crystal	symmetry	case	functional	remark	result	lab value
HoAl3(BO3)4	R32	Si at the Al position	HSE06	4f levels left out	transition level above valence band (+1/0) 6.35 eV; transition level below conduction band (+1/0) 1.17 eV; transition level above valence band (0/-1) 6.49 eV; transition level below conduction band (0/-1) 1.04 eV	-
Nb3Ga2	P4/mbm	(211) surface, ending in half a plane of Nb over Nb and 2 Ga	r²SCAN	-	work function 4.3 eV	-
schmitterite (UTeO5)	-	-	r2SCAN+rVV10	-	energy of formation -2.4 eV per atom	formation enthalpy = -1605 kJ/mol (298.15 K, National Bureau of Standards evaluation of thermochemical measurements)
Ca2P2S6	P21/c	As on S's site, site 4e at 0.27 0.69 0.95	r2SCAN with HSE06 band edges	-	transition level above valence band (0/-1) 1.83 eV; transition level below conduction band (0/-1) 2.40 eV	-
Ca3In2Si3O12 garnet	-	vacant Ca site, in the growth that favours it most	r2SCAN with HSE06 band edges	further charges may be stable	formation energy with Fermi level in mid gap 1.83 eV	-
Ti4GeC3 MAX phase	-	(10-11) slab, Ti-terminated, with C (out of TiC), Ge, Ti, Ti, Ti, C, C, TiC, Ti, Ge, C and Ti beneath and, on the other side, Ge-terminated, with Ti, Ti, C, TiC, Ge, C, Ti, Ti, Ti (out of TiC), Ti, C, C, C and TiC beneath	r²SCAN	-	mean surface energy 2.26 J/m²; mean tensile surface stress averaged over directions 2.8 N/m	-
intermetallic CaMgPb	Pnma	(0 0 1) slab, Ca-terminated, with Pb beneath	r²SCAN	-	work function 2.7 eV	-
cubic Y2O3	Ia-3	Zr–H complex (Zr_Y–H_i)	HSE06	-	binding energy (positive if they attract) (Fermi level at the host's own trapped hole's level) -0.26 eV; binding energy (positive if they attract) (Fermi level at mid-gap) -0.26 eV; binding energy (positive if they attract) (Fermi level at the conduction band's bottom) -0.05 eV; binding energy (positive if they attract) (between neutral defects) 3.62 eV	-
cubic Sc2O3	Ia-3	Si–Si complex (Si_Sc–Si_Sc)	r²SCAN	-	binding energy (positive if they attract) (Si_Sc(+1) + Si_Sc(+1) → Si_Sc–Si_Sc(+2)) 0.19 eV; binding energy (positive if they attract) (Si_Sc(-1) + Si_Sc(+1) → Si_Sc–Si_Sc(0)) 0.56 eV; binding energy (positive if they attract) (Si_Sc(-1) + Si_Sc(-1) → Si_Sc–Si_Sc(-2)) 0.28 eV	-
Sr2Bi2O2Se3	C2/m	Li at the Sr position	HSE06	-	transition level above valence band (0/-1) 0.00 eV; transition level below conduction band (0/-1) 1.69 eV	-
Er5Ge3C	P63/mcm	(10-10) slab, Er-terminated, with Ge beneath and, on the other side, Er-terminated, with ErGeC beneath	r²SCAN	-	mean surface energy 1.40 J/m²; mean tensile surface stress averaged over directions 0.6 N/m	-
ZrCuSiAs	P4/nmm	dilute B at the Si position	r²SCAN	-	heat of solution at saturation 2.09 eV; change of volume -7.4 Å³ per solute atom	-